AgLiCuS2 in I-4m2, external pressure of 2 GPa | PET-OMat-S (machine-learned potential) | volume: 16.0 Å³ per atom
RbGaO2 in Fd-3m, +1% (001) biaxial strain | GGA-PBEsol | volume: 18.3 Å³ per atom
Ti3AlC in Pm-3m | GGA-PBEsol | volume: 14.2 Å³ per atom
hexagonal LiO in P63/mmc, -0.75% (0001) biaxial strain | PET-OMat-S (machine-learned potential) | volume: 8.1 Å³ per atom [experimental value: unstrained LiO (P63/mmc): volume 8.47 Å³/atom (diffraction)]
AuCu4 in R-3m | GGA-PBE | volume: 13.6 Å³ per atom
CdZnSn2O6 in R3 | SevenNet-0 (machine-learned potential) | volume: 12.7 Å³ per atom
TiTaRu2 in P4/mmm, +0.5% (001) biaxial strain | PET-MAD-S 1.6 (machine-learned potential) | volume: 15.3 Å³ per atom
BaAl4 in I4/mmm, -4.5% (100) biaxial strain | PET-MAD-S 1.6 (machine-learned potential) | volume: 22.2 Å³ per atom
TiBi2AlO6 in R3 | GGA-PBEsol | volume: 11.6 Å³ per atom
Y2InGaO6 in P-6m2, at 6 GPa | LDA | volume: 12.5 Å³ per atom
Ti2Cl3I3 in Amm2 | PBE+D3(BJ) | volume: 29.5 Å³ per atom
Sn2PbSi in P3m1, external pressure of 4.5 GPa | MACE-MPA-0 (machine-learned potential) | volume: 29.7 Å³ per atom